Simulation summary

ZnTe (zinc telluride) was studied in Stillinger-Weber (force field), where its volume equals 28.4 Å³/atom. Experiment gives it a volume of 28.08 Å³/atom (diffraction).